Calculations on fluorite-type CoSi₂ [Fm3̄m] (+2% [111] uniaxial strain) with PBE (remark: without LO-TO splitting) yield a highest Γ-point phonon frequency of 330 1/cm.

With r²SCAN, we obtain for cubic antiperovskite PbCa₃O a calculated density of 5.012 g/cm^3, an avg. NN distance rNN of 2.624 angstrom, a lattice parameter a of 4.846 angstrom and an average distance from the Ca site to its 2 nearest neighbors of 2.423 angstrom. When PbCa3O (Pm-3m) is measured, a = 4.85 Å (single crystal, 295 K, single-crystal X-ray diffraction).